First-principles data

SnSiGeO6 in P1, #1 by DFT (PBEsol) -> G_H 17.61 GPa, modulus of elasticity (Hill average) 44.03 GPa, highest Gamma-point phonon wavenumber of the calculated cell 986.0 1/cm, E_mix (ref. SnGe2O6 and SnSi2O6, both C2) 4.505 meV/atom, ν_VRH 0.250, speed of sound (longitudinal, polycrystalline) 3.615 km s⁻¹
Ge3N4 (trigermanium tetranitride), slab cut parallel to the (0001) plane, ca. 8 Å thick, outermost nitrogen exchanged for arsenic by PBE0@PBE -> calculated energy band gap 2.76 eV
pyrite-type zinc diselenide, arsenic on the selenium site, 1/16 substitution by PW91 (remark: doubtful: it includes the strain energy of another functional's geometry) -> ΔE_sub 0.86 eV
Sr5P3O12 in P-1 by SevenNet-0 (machine-learned potential) -> G_H 25.57 GPa, modulus of elasticity (Hill average) 67.81 GPa, highest Gamma-point phonon wavenumber of the calculated cell 756.8 1/cm, ν_VRH 0.326, speed of sound (longitudinal, polycrystalline) 4.641 km s⁻¹, transverse elastic wave velocity in the polycrystal 2.357 km s⁻¹
Heusler TiCo2Sn (110) surface in Fm-3m, #225, thickness t = 8.5 Å by DFT (PBEsol) -> vacuum work function 4.34 eV
Mo4Se7S in R3m, #160 by HSE06@PBE -> calculated energy band gap 1.32 eV
TiNiSi4 in P4/mmm, #123 by DFT (r2SCAN) -> cell length a 3.557 Å, c-axis lattice parameter 6.907 Å
RbZnCl3 in P6_3/mmc, #194 by optB88-vdW -> average volume per atom 25.5 A^3/atom
CsI in Fm-3m, (110) surface, 5.4 Å film by DFT (LDA) (remark: doubtful: it includes the strain energy of another functional's geometry) -> specific surface energy 0.18 J m-2
monoclinic indium(II) selenide in C2/m, #12, nanosheet, 4 layers thick by HSE06@PBE -> calculated energy band gap 1.93 eV [experimental value: InSe (R3m): optical gap 2.84 eV (nanostructure, 1 layer, 300 K, Photoluminescence)]
YO (yttrium(II) oxide) in Fm-3m, #225, (001) slab, thickness t = 12.1 Å by DFT (PBE) -> specific surface energy 0.80 J m-2
Sn2Ge2Se3Te in Pm, #6, nanosheet, 2 layers thick by rev-vdW-DF2 -> effective mass of electrons 0.24 mₑ
C2As2Te in P-3m1, #164 by PBE+D3(BJ) -> wavenumber of the lowest-lying optical phonon at the Brillouin zone centre (negative if imaginary) 67.91 1/cm
In5As3Sb2 (100) surface in I-4m2, #119, thickness t = 4.4 Å by DFT (r2SCAN) -> E_vac − E_CBM 3.74 eV
Ir3Pt in Pmmn, #59 by DFT (PBEsol) -> electronic density of states near the Fermi level (within about 0.2 eV) 1.054 states/eV per atom
L12 NbRu3 in Pm-3m, neutral O interstitial, 32-atom cell by DFT (PBE) -> electronic density of states near the Fermi level (within about 0.4 eV) 0.990 states/eV per atom
InAl5As6 in P-3m1 by DFT (PBE) -> bulk modulus K 76 GPa
CoAg in P6_3/mmc, #194 by DFT (LDA) -> calculated energy band gap 0.00 eV
MgCdGe2As4 in I-4, #82 by DFT (LDA) -> ΔH_f -0.14 eV/atom
GeSi3 (11-20) surface in R3m, #160, film thickness: 3.9 Å, termination: H by DFT (PBE) -> calculated energy band gap 2.17 eV
SrCu2S2 in I4/mmm, #139 by BLYP -> ΔH_f -0.90 eV/atom
Cd2HgSeTe2 (010) surface in Imm2, #44, thickness t = 6.9 Å by DFT (r2SCAN) -> ionization potential (IP) 5.45 eV
CdHgZnS3 in P3m1, (11-20) surface, 4.1 Å film by DFT (LDA) -> calculated direct gap E_g,dir 1.872 eV
Ge2SiC in P-4m2, #115, phosphorus on the silicon site, 1/8 substitution by DFT (PBEsol) -> ΔE_sub -0.42 eV